DFT results

GFN1-xTB (tight binding) run on WNbS2Se2 (P3m1, No. 156) finished: DOS(EF) = 0.930 states/eV per atom, C11 = 139.1 GPa, C12 = 35.22 GPa, C13 = 16.23 GPa, C33 = 92.23 GPa, C44 = -4.05 GPa
r2SCAN run on NaCl-type HfC finished: cell volume per atom = 12.5 Å^3/atom
r2SCAN run on Li2InPb (Fm-3m, No. 225) finished: cell volume per atom = 20.6 Å^3/atom
PBE+U run on CsPdCrF6 (Imma) finished: net magnetic moment μ = 0.11 μB/atom
SevenNet-l3i5 (machine-learned potential) run on KBi2 (Fd-3m) finished: cell volume per atom = 36.9 Å^3/atom
PBE run on ZnAl (R-3m, No. 166), +2% biaxial strain in the (0001) plane finished: minimum optical phonon frequency ω_min at the Γ point (imaginary modes negative) = 124.2 cm^-1
LDA run on ZrSnS4 (I-4, No. 82) (remark: doubtful) finished: mh* (harmonic average over directions) = 0.887 m0
PBE0@PBE run on WSeTe, nanosheet, +1% biaxial strain in its plane (remark: doubtful) finished: ionization potential (IP) = 5.89 eV
PBEsol run on Mn2Fe3Pd7 (Fmmm, No. 69) (remark: not the ground state) finished: net magnetic moment μ = 1.57 μB/atom
PBEsol run on YGa2 (P6/mmm, No. 191) finished: cell volume per atom = 20.2 Å^3/atom [experimental value: volume = 21.05 Å³/atom (diffraction)]
AM05 run on Bi2FeAlO6 (C2/m, No. 12), at 4 GPa finished: calculated electronic band gap = 0.00 eV
LDA run on In2PAs (P-4m2), -1% biaxial strain in the (001) plane finished: E(ε) − E(0) = 1.439 meV/atom, mean biaxial stress (tension positive) = -0.894 GPa
PET-OMat-S (machine-learned potential) run on hexagonal close-packed Lu (remark: without LO-TO splitting) finished: ω_max(Γ) = 114 cm^-1
PBEsol run on ordered In0.5Ga0.5AlO3 (R3, No. 146), +3% uniaxial strain along [11-20] finished: cell volume per atom = 9.8 Å^3/atom
r2SCAN run on α-ThSi2-type CaSi2 finished: density of electronic states g(E) within roughly 0.2 eV on either side of the Fermi level = 0.247 states/eV per atom, total-energy difference E − E_R-3m = 27.80 meV/atom
PBEsol run on SiCO4 (P2, No. 3), -3.6% biaxial strain in the (010) plane (remark: doubtful) finished: mh* (harmonic average over directions) = 3.209 m0, E(ε) − E(0) = 21.77 meV/atom
PBE run on Pb2FeNbO6 (P4/mmm, No. 123), on the lattice of Ba2FeNbO6 finished: density of electronic states g(E) within roughly 0.2 eV on either side of the Fermi level = 0.263 states/eV per atom, spin polarization near EF = -49.47 %, maximum atom-resolved spin moment = 3.515 μB [experimental value: unstrained PbFe0.5Nb0.5O3 (alloy, rhombohedral perovskite, R3): ordered moment = 0.8 μB (polycrystal, for Fe, 77 K, neutron diffraction)]
r2SCAN run on half-Heusler LuNiSb finished: mh* (harmonic average over directions) = 0.211 m0 [experimental value: hole mass = 1.2 m_e (300 K, density-of-states mass)]
r2SCAN run on α-quartz-type AlPO4, -0.8% biaxial strain in the (11-20) plane finished: E(ε) − E(0) = 0.768 meV/atom, mean biaxial stress (tension positive) = -0.706 GPa
SevenNet-l3i5 (machine-learned potential) run on NaBaLaTeO6 (F-43m, No. 216) finished: minimum optical phonon frequency ω_min at the Γ point (imaginary modes negative) = -208.0 cm^-1
HSE06@PBE run on Ba2F2ClI (P4mm), -0.5% uniaxial strain along [110] finished: calculated direct band gap = 5.463 eV
PBE run on GeSiO4 (Cmmm), +1.5% biaxial strain in the (001) plane finished: minimum optical phonon frequency ω_min at the Γ point (imaginary modes negative) = 184.2 cm^-1
PBEsol run on wurtzite HgTe finished: calculated density = 7.866 g/cm3, mean nearest-neighbour distance = 2.821 Å, cell length a = 4.603 Å, lattice constant c = 7.553 Å, mean Hg-site bond distance (CN = 4) = 2.823 Å [experimental value: HgTe (sphalerite, F-43m): density = 8.0855 g/cm³ (298 K, X-ray density)]
PET-OMat-S (machine-learned potential) run on ordered In0.5Ga0.5P0.5As0.5 (P3m1, No. 156), -2% uniaxial strain along [0001] finished: cell volume per atom = 24.8 Å^3/atom
PBEsol run on Sn3V2O8, nanosheet, +3.6% biaxial strain in its plane finished: E_vac − E_CBM = 3.53 eV
r2SCAN run on Y3Sc2InN6 (P3m1, No. 156) finished: calculated direct band gap = 1.493 eV
PBE run on Fe2Co3Pt3 (Pmmm, No. 47), on the lattice of Fe2Co3Au3 finished: density of electronic states g(E) within roughly 0.2 eV on either side of the Fermi level = 0.950 states/eV per atom, spin polarization near EF = -58.47 %, maximum atom-resolved spin moment = 3.088 μB
HSE06@PBE run on Li4SrTe2Br2 (P4/mmm, No. 123), on the lattice of Li4SrSe2Br2 finished: calculated direct band gap = 3.392 eV
LDA run on ordered Sn0.25Si0.75C (P-43m, No. 215) finished: calculated direct band gap = 1.827 eV
r2SCAN run on Cd3Hg3Be5ZnS12 (P31m), -3% biaxial strain in the (0001) plane finished: cell length a = 6.359 Å, lattice constant c = 13.20 Å, calculated density = 5.152 g/cm3, mean nearest-neighbour distance = 2.256 Å, min. Hg–1NN distance = 2.463 Å, first-shell Hg bond distance (max.) = 2.540 Å
r2SCAN run on Ir3Ge7-type Mo3Sb7, +0.5% uniaxial strain along [111] finished: cell length a = 9.628 Å, calculated density = 8.486 g/cm3, mean nearest-neighbour distance = 2.810 Å, min. Sb–1NN distance = 2.795 Å, first-shell Sb bond distance (max.) = 3.101 Å, ⟨ε⊥⟩ = -0.127 % [experimental value: unstrained Mo3Sb7 (cubic Ir3Ge7-type, Im-3m): a = 9.569 Å (300 K, powder X-ray diffraction)]
PET-OMat-S (machine-learned potential) run on CdHgZn3Te5 (Cm), +2% uniaxial strain along [001] finished: E(ε) − E(0) = 1.220 meV/atom, tension-positive uniaxial stress = 0.627 GPa